Simulation summary

Crystal & Space group & System & Functional & Remark & Result & expt. \\
\hline
CsIF & I4/mmm & lattice fixed to that of CsBrF & DD-r2SCANH & - & calculated band gap 4.67 eV & - \\
B5AlAs2Sb4 & P3m1 & - & PBEsol & without LO-TO splitting & top zone-centre optical mode 665 1/cm & - \\
MgMn$_3$SeTe$_3$ & C2 & lattice fixed to that of MgMn$_3$STe$_3$ & PBEsol & - & ⟨d$_{NN}$⟩ 2.539 Å; average of the 4 shortest interatomic distances from the Se site 2.445 Å & - \\
paraelectric BaAl$_2$O$_4$ & - & - & rigid-ion Morse (force field) & - & mean atomic volume 14.8 A^3/atom & volume 14.82 Å³/atom (diffraction) \\